{"formula": "orthorhombic CoFe₂", "sg": "Cmcm", "xc": "DFT (PBEsol)", "total magnetic moment per atom [μB/atom]": 2.25}
{"formula": "tetragonal BiGaIn₆", "sg": "P4/mmm", "xc": "r2SCAN meta-GGA", "mean atomic volume [Å³/atom]": 26.3}
{"formula": "orthorhombic CuSiO₃", "sg": "Pmma", "xc": "PBE0", "remark": "not the ground state", "maximum atom-resolved spin moment [μB]": 0.754}
{"formula": "tetragonal CoRh₂Ge", "sg": "I4/mmm", "xc": "DFT (PBEsol)", "mean atomic volume [Å³/atom]": 12.8}
{"formula": "tetragonal Mo₃Ta₄", "sg": "I4/mmm", "case": "uniaxial strain ε = +1% along [100]", "xc": "EAM (force field)", "mean atomic volume [Å³/atom]": 17.0}
{"formula": "wurtzite InSb", "case": "uniaxial strain ε = -2.4% along [0001]", "xc": "r2SCAN meta-GGA", "lattice constant a [Å]": 4.648, "lattice parameter c [Å]": 7.428, "mass density [g/cm³]": 5.655, "average nearest-neighbor distance [Å]": 2.814, "minimum distance from In to its nearest neighbors [Å]": 2.814, "distance from indium to the furthest atom in its first coordination sphere [Å]": 2.830, "measured": "InSb (P63mc): a = 4.571, c = 7.522 Å (nanostructure, X-ray diffraction); unstrained InSb (zincblende, F-43m): density = 5.7751 g/cm³ (300 K)"}
{"formula": "orthorhombic Ni₂Mn₃Cr", "sg": "Amm2", "case": "+0.8% equibiaxial strain in (001)", "xc": "r2SCAN meta-GGA", "lattice constant a [Å]": 4.060, "b lattice parameter [Å]": 2.435, "lattice parameter c [Å]": 12.89, "mass density [g/cm³]": 8.709, "average nearest-neighbor distance [Å]": 2.426, "minimum distance from Mn to its nearest neighbors [Å]": 2.414}
{"formula": "Li3SbS4", "sg": "I4/mmm", "xc": "WC", "E_form [eV/atom]": -0.81}
{"formula": "rhombohedral NbS₂", "sg": "R3̄m", "case": "+1.2% equibiaxial strain in (0001)", "xc": "rev-vdW-DF2", "average DOS within approximately ±0.2 eV of the Fermi level [states/eV per atom]": 0.675, "⟨vF⟩ [10⁵ m/s]": 4.045}
{"formula": "monoclinic In₂Ag₄Ca₃", "sg": "C2/m", "xc": "r2SCAN meta-GGA", "minimum distance from Ca to its nearest neighbors [Å]": 3.124, "distance from calcium to the furthest atom in its first coordination sphere [Å]": 3.808}
{"formula": "orthorhombic RuOCl₂", "sg": "Immm", "xc": "rVV10", "mean atomic volume [Å³/atom]": 18.6}
{"formula": "monoclinic ordered ZrSe₀.₇₅S₀.₂₅", "sg": "C2", "xc": "PET-OMat-S (machine-learned potential)", "E_form [eV/atom]": -1.38}
{"formula": "Ta2SnSe4", "sg": "Imm2", "case": "+1.2% biaxial strain in the (100) plane", "xc": "r2SCAN meta-GGA", "distance from tin to the furthest atom in its first coordination sphere [Å]": 3.443, "out-of-plane strain normal to (100) [%]": -0.375}
{"formula": "rhombohedral BiCaBaBr", "sg": "R3̄m", "case": "uniaxial strain ε = -1.5% along [11̄00]", "xc": "WC", "electron effective mass m* [mₑ]": 0.21}
{"formula": "monoclinic ordered Rb₁.₅Na₀.₅AuSb", "sg": "Pm", "xc": "DFT (PBEsol)", "remark": "doubtful", "ε(0)": 15.4}
{"formula": "orthorhombic Al₂YLaO₆", "sg": "Imm2", "case": "pressure: 6 GPa", "xc": "DFT (PBEsol)", "mean atomic volume [Å³/atom]": 10.2}
{"formula": "orthorhombic ordered Mg₀.₅Zn₀.₅GaAlO₄", "sg": "Imm2", "case": "-0.5% equibiaxial strain in (001)", "xc": "evGW0@r²SCAN", "computed min. direct gap [eV]": 6.461, "median energy of optical transitions [eV]": 14.50}
{"formula": "Ta3V2Mo4", "sg": "P-3m1", "xc": "HSE06 hybrid DFT", "E_form [eV/atom]": -0.10}
{"formula": "orthorhombic Ni₂W₃Ta", "sg": "Cmmm", "xc": "optPBE-vdW", "E_form [eV/atom]": 0.01}
{"formula": "rhombohedral Tl₂SrAs₂", "sg": "R3̄m", "xc": "SevenNet-l3i5 (machine-learned potential)", "E_form [eV/atom]": -0.45}
{"formula": "perovskite KZnF3", "sg": "Pm-3m", "xc": "HSE06@PBE", "computed band gap [eV]": 6.29}
{"formula": "monoclinic Pt₂HfNbSe₈", "sg": "C2/m", "case": "same cell size and shape as NbHfPt₂S₈", "xc": "r²SCAN+rVV10", "computed band gap [eV]": 0.00}
{"formula": "rhombohedral ordered In₀.₈Al₀.₂P₀.₈Sb₀.₂", "sg": "R3m", "case": "uniaxial strain ε = -1% along [0001]", "xc": "mBEEF", "mean atomic volume [Å³/atom]": 26.1}
{"formula": "MoW3Se7Te", "sg": "P3m1", "xc": "DFT-LDA", "hole effective mass (harmonic mean over directions) [mₑ]": 1.313}